DFT results

compound & symmetry & case & functional & remark & result & experimental value \\
\hline
Nb2W & No. 139 & - & MACE-MPA-0 (machine-learned potential) & - & cell volume per atom 17.4 Å^3/atom & - \\
Ba2Sb2O7 & No. 74 & - & GW (G0W0@r2SCAN) & - & theoretical E_gap 3.19 eV & - \\
Cs3TaS2Se2 & No. 42 & +1% (001) biaxial strain & r²SCAN & - & cell volume per atom 40.1 Å^3/atom & - \\
SnTiSi2O7 & C2 & - & LC-ωPBE & - & theoretical E_gap 7.65 eV & - \\
Zn2AsBr & No. 122 & - & SevenNet-0 (machine-learned potential) & - & cell volume per atom 26.7 Å^3/atom & - \\
Ru & Fm-3m & - & GGA-PBEsol & - & density of states within about 0.2 eV of the Fermi energy 1.034 states/eV per atom; mean Fermi speed 7.034 10⁵ m/s; Hill-averaged shear modulus G_H 199.7 GPa; polycrystalline Young's modulus (Hill) 502.2 GPa; total energy relative to the hexagonal close-packed (A3) phase 116.7 meV per atom; Voigt-Reuss-Hill Poisson ratio ν_VRH 0.257 & Ru (hcp, P63/mmc): Young's modulus 422 GPa, Poisson's ratio 0.25; Ru (hexagonal, P63/mmc): shear modulus 170 GPa (293 K) \\
Sc3In3Ga2N8 & No. 10 & - & rev-vdW-DF2 & doubtful & directional harmonic mean hole mass ⟨1/m_h*⟩⁻¹ 0.481 m₀ & - \\
BaVSbO6 & No. 149 & - & PBEsol+U & - & average ε_∞ 4.491; orientationally averaged refractive index in the long-wavelength limit 2.119 & - \\
Sc4In2C & No. 139 & - & SOGGA & - & E_form -0.46 eV per atom & - \\
Mg3Ir2ZnSi2 & No. 156 & - & LDA & - & theoretical E_gap 0.00 eV & - \\
Zr3S5Se & No. 8 & - & PET-MAD-S 1.6+D3(BJ) (machine-learned potential) & - & E_form -1.84 eV per atom & - \\
SrMgSF2 & No. 99 & - & GGA-PBEsol & without LO-TO splitting & highest Γ-point phonon frequency 398 cm^-1 & - \\
SrCaSb4 & No. 2 & +1% (001) biaxial strain & optB88-vdW & doubtful & density of states within about 0.4 eV of the Fermi energy 0.290 states/eV per atom & - \\
PdRuGe & No. 194 & - & GGA-PBEsol & - & cell volume per atom 14.1 Å^3/atom & - \\
Zr5Ni3 & P4/mmm & on the lattice of Ti5Ni3 & r²SCAN & without LO-TO splitting & highest Γ-point phonon frequency 293 cm^-1 & - \\
Ca2CdSeO6 & No. 148 & - & HSE06 & - & cell volume per atom 12.0 Å^3/atom & - \\
TiTaSb & No. 139 & - & vdW-DF3-opt2 & - & E_form -0.32 eV per atom & - \\
BaSrAg4Ge2Si2 & No. 38 & +4.5% (001) biaxial strain & r²SCAN & doubtful & strain-induced change in total energy 26.92 meV per atom & - \\
CrSn2 & No. 139 & - & HSE06 & - & lowest zone-center optical phonon frequency (negative if imaginary) 135.8 cm^-1 & - \\
RbLiTeO4 & I-4 & - & GGA-PBEsol & - & total (electronic + ionic) dielectric constant 5.6 & - \\
PtPdNi4 & F-43m & - & GGA-PBEsol & - & density of states within about 0.2 eV of the Fermi energy 1.703 states/eV per atom; spin polarization P close to the Fermi level -73.07 %; Hill-averaged shear modulus G_H 84.17 GPa; polycrystalline Young's modulus (Hill) 225.0 GPa; C11 322.5 GPa; C12 182.3 GPa & - \\
TaRhIr2 & No. 123 & - & GGA-PBEsol & - & directionally averaged resistivity–mean free path product 11.74 10⁻¹⁶ Ω m²; in-plane ρλ product 11.17 10⁻¹⁶ Ω m²; ρλ product along [001] 13.07 10⁻¹⁶ Ω m²; Voigt-Reuss-Hill Poisson ratio ν_VRH 0.243; longitudinal sound velocity v_l (polycrystalline) 5.656 km/s; isotropic aggregate V_S 3.294 km/s & - \\
Mg2Ni3As & No. 166 & - & LDA & - & E_form -0.35 eV per atom & - \\
Hf3TeSe & Cmcm & - & optB88-vdW & doubtful: it includes the strain energy of another functional's geometry & E_form -0.79 eV per atom & - \\
SrSnAs & No. 11 & - & HSE06 & - & theoretical E_gap 0.00 eV & - \\
ScAgTe2 & No. 164 & - & r²SCAN & - & E_form -0.94 eV per atom & - \\
CrLi8 & No. 139 & - & HSEsol & - & theoretical E_gap 0.00 eV & - \\
MgV2Te4 & No. 12 & - & LDA & doubtful: it includes the strain energy of another functional's geometry & E_form -0.36 eV per atom & - \\
indium phosphide (InP) & No. 136 & - & r²SCAN & without LO-TO splitting & highest Γ-point phonon frequency 348 cm^-1 & InP (zinc blende (B3), F-43m): highest zone-centre phonon 306.9 cm⁻¹ (confocal micro-Raman) \\
Ga3AlN3Sb & No. 8 & - & PET-OMat-S (machine-learned potential) & - & cell volume per atom 15.0 Å^3/atom & - \\
Mg3Sc4Al & No. 123 & - & rSCAN & - & E_form -0.17 eV per atom & - \\
Sc4InGeC2 & No. 187 & - & HSE06 & - & cell volume per atom 17.6 Å^3/atom & - \\